Calculated properties

Calculations on Cs2SrMgBr6 (space group #225) with GGA-PBEsol yield a VRH Poisson's ratio of 0.294, a longitudinal sound speed in the polycrystalline material of 3.060 km/s, a polycrystalline shear wave velocity of 1.652 km/s and a θD from elastic constants of 167.8 K.
Calculations on Nb6RhAu (space group #200) with HSE03 yield a VRH Poisson's ratio of 0.317, a longitudinal sound speed in the polycrystalline material of 5.621 km/s, a polycrystalline shear wave velocity of 2.909 km/s and a θD from elastic constants of 375.5 K.
Calculations on Y3SiC (space group #221) with GGA-PBEsol yield a VRH Poisson's ratio of 0.200, a longitudinal sound speed in the polycrystalline material of 6.195 km/s, a polycrystalline shear wave velocity of 3.794 km/s and a θD from elastic constants of 449.2 K.
With GGA-PBEsol, we obtain for Au2AgAl (space group #71) a VRH Poisson's ratio of 0.409, a longitudinal sound speed in the polycrystalline material of 3.630 km/s, a polycrystalline shear wave velocity of 1.426 km/s and a θD from elastic constants of 189.6 K.
With GGA-PBEsol, we obtain for HfRuCoGa (space group #216) a VRH Poisson's ratio of 0.295, a longitudinal sound speed in the polycrystalline material of 5.323 km/s, a polycrystalline shear wave velocity of 2.872 km/s and a θD from elastic constants of 395.9 K.
With GGA-PBEsol, we obtain for Sr2AuSb (space group #225) a VRH Poisson's ratio of 0.252, a longitudinal sound speed in the polycrystalline material of 3.320 km/s, a polycrystalline shear wave velocity of 1.911 km/s and a θD from elastic constants of 204.8 K.
With rVV10, we obtain for KPN2 (space group #227) a VRH Poisson's ratio of 0.245, a longitudinal sound speed in the polycrystalline material of 9.916 km/s, a polycrystalline shear wave velocity of 5.760 km/s and a θD from elastic constants of 807.2 K.
With GGA-PBEsol, we obtain for Nb6VAl (space group Pm-3) a VRH Poisson's ratio of 0.327, a longitudinal sound speed in the polycrystalline material of 5.912 km/s, a polycrystalline shear wave velocity of 2.999 km/s and a θD from elastic constants of 390.4 K.
With GGA-PBEsol, we obtain for Cr3Si-type Nb3Pt a VRH Poisson's ratio of 0.325, a longitudinal sound speed in the polycrystalline material of 5.429 km/s, a polycrystalline shear wave velocity of 2.767 km/s and a θD from elastic constants of 360.1 K.
With GGA-PBEsol, we obtain for ScTiW4 (space group #216) a VRH Poisson's ratio of 0.328, a longitudinal sound speed in the polycrystalline material of 4.939 km/s, a polycrystalline shear wave velocity of 2.498 km/s and a θD from elastic constants of 321.6 K.
Calculations on HfNbN2 (space group #25) with GGA-PBEsol yield a VRH Poisson's ratio of 0.240, a longitudinal sound speed in the polycrystalline material of 6.923 km/s, a polycrystalline shear wave velocity of 4.048 km/s and a θD from elastic constants of 598.1 K.
With PET-OMAD-S (machine-learned potential), we obtain for La3Sn (space group Pm-3m) a VRH Poisson's ratio of 0.308, a longitudinal sound speed in the polycrystalline material of 3.181 km/s, a polycrystalline shear wave velocity of 1.676 km/s and a θD from elastic constants of 179.2 K.
Calculations on diamond cubic Sn with PET-OMAD-S (machine-learned potential) yield a VRH Poisson's ratio of 0.308, a longitudinal sound speed in the polycrystalline material of 3.424 km/s, a polycrystalline shear wave velocity of 1.804 km/s and a θD from elastic constants of 184.0 K. In experiments on Sn (Fd-3m), the Debye temperature is 210 K (gray, calorimetric, low-temperature limit). In experiments on Sn (I41/amd), the transverse speed of sound is 1.67 km/s (298 K). In experiments on Sn (beta (white tin), I41/amd), the Poisson's ratio is 0.33. In experiments on Sn (phase not stated), the longitudinal speed of sound is 3.32 km/s (bulk (plate) velocity).
Calculations on TiAg3Te4 (space group P-43m) with GGA-PBEsol yield a VRH Poisson's ratio of 0.395, a longitudinal sound speed in the polycrystalline material of 1.855 km/s, a polycrystalline shear wave velocity of 0.773 km/s and a θD from elastic constants of 82.90 K.
With GGA-PBEsol, we obtain for Ba2ZrPdO6 (space group Fm-3m) a VRH Poisson's ratio of 0.259, a longitudinal sound speed in the polycrystalline material of 6.491 km/s, a polycrystalline shear wave velocity of 3.702 km/s and a θD from elastic constants of 515.1 K.
With GGA-PBEsol, we obtain for Sc6Sn2N (space group #225) a VRH Poisson's ratio of 0.280, a longitudinal sound speed in the polycrystalline material of 5.450 km/s, a polycrystalline shear wave velocity of 3.012 km/s and a θD from elastic constants of 371.5 K.
With GGA-PBEsol, we obtain for W3Ag (space group #71) a VRH Poisson's ratio of 0.346, a longitudinal sound speed in the polycrystalline material of 4.726 km/s, a polycrystalline shear wave velocity of 2.295 km/s and a θD from elastic constants of 305.1 K.
With HSE, we obtain for AuSnBi (space group #216) a VRH Poisson's ratio of 0.460.
Calculations on Na2O (space group Fm-3m) with GGA-PBEsol yield a VRH Poisson's ratio of 0.232, a longitudinal sound speed in the polycrystalline material of 6.135 km/s, a polycrystalline shear wave velocity of 3.626 km/s and a θD from elastic constants of 494.3 K.
Calculations on TiW2Ru (space group #71) with GGA-PBEsol yield a VRH Poisson's ratio of 0.297, a longitudinal sound speed in the polycrystalline material of 5.547 km/s, a polycrystalline shear wave velocity of 2.979 km/s and a θD from elastic constants of 401.6 K.
Calculations on C15 TaV2 (space group Fd-3m) with GGA-PBEsol yield a VRH Poisson's ratio of 0.411, a longitudinal sound speed in the polycrystalline material of 4.985 km/s, a polycrystalline shear wave velocity of 1.939 km/s and a θD from elastic constants of 267.7 K. Measurements on TaV2 (Fd-3m) find a Poisson's ratio of 0.375 (300 K, resonant ultrasound spectroscopy) and a Debye temperature of 295 K (polycrystal, from elastic constants, resonant ultrasound spectroscopy).
Calculations on Zr3As (space group #223) with HSE yield a VRH Poisson's ratio of 0.357, a longitudinal sound speed in the polycrystalline material of 4.651 km/s, a polycrystalline shear wave velocity of 2.194 km/s and a θD from elastic constants of 270.2 K.
Calculations on Rb2ZrI6 (space group Fm-3m) with GGA-PBEsol yield a VRH Poisson's ratio of 0.292, a longitudinal sound speed in the polycrystalline material of 2.059 km/s, a polycrystalline shear wave velocity of 1.117 km/s and a θD from elastic constants of 107.1 K.
With HSE, we obtain for ZrPdCu4 (space group F-43m) a VRH Poisson's ratio of 0.352, a longitudinal sound speed in the polycrystalline material of 4.872 km/s, a polycrystalline shear wave velocity of 2.326 km/s and a θD from elastic constants of 325.4 K.
Calculations on Mo6GaSi (space group #200) with GGA-PBEsol yield a VRH Poisson's ratio of 0.276, a longitudinal sound speed in the polycrystalline material of 6.772 km/s, a polycrystalline shear wave velocity of 3.767 km/s and a θD from elastic constants of 511.3 K.
With GGA-PBEsol, we obtain for ZrAuZnSn (space group #47) a VRH Poisson's ratio of 0.307, a longitudinal sound speed in the polycrystalline material of 4.267 km/s, a polycrystalline shear wave velocity of 2.252 km/s and a θD from elastic constants of 283.4 K.
Calculations on Pt2CuIn (space group Cmmm) with r²SCAN yield a VRH Poisson's ratio of 0.351, a longitudinal sound speed in the polycrystalline material of 4.196 km/s, a polycrystalline shear wave velocity of 2.011 km/s and a θD from elastic constants of 269.9 K.
Calculations on InB3N4 (space group #215) with DFT-LDA yield a VRH Poisson's ratio of 0.270, a Vickers hardness (empirical model) of 24.24 GPa, a longitudinal sound speed in the polycrystalline material of 9.681 km/s, a polycrystalline shear wave velocity of 5.438 km/s and a θD from elastic constants of 909.5 K.
Calculations on TaNbCN (space group #25) with GGA-PBEsol yield a VRH Poisson's ratio of 0.247, a longitudinal sound speed in the polycrystalline material of 7.144 km/s, a polycrystalline shear wave velocity of 4.142 km/s and a θD from elastic constants of 616.3 K.
With r²SCAN, we obtain for MgY3C (space group #221) a VRH Poisson's ratio of 0.270, a longitudinal sound speed in the polycrystalline material of 5.399 km/s, a polycrystalline shear wave velocity of 3.032 km/s and a θD from elastic constants of 344.0 K.
With MACE-MPA-0 (machine-learned potential), we obtain for Y6InBiC2 (space group #225) a VRH Poisson's ratio of 0.225, a longitudinal sound speed in the polycrystalline material of 4.956 km/s, a polycrystalline shear wave velocity of 2.952 km/s and a θD from elastic constants of 339.6 K.
Calculations on GdLaON (space group P2/m) with r²SCAN yield a VRH Poisson's ratio of 0.255, a longitudinal sound speed in the polycrystalline material of 5.557 km/s, a polycrystalline shear wave velocity of 3.185 km/s and a θD from elastic constants of 415.8 K.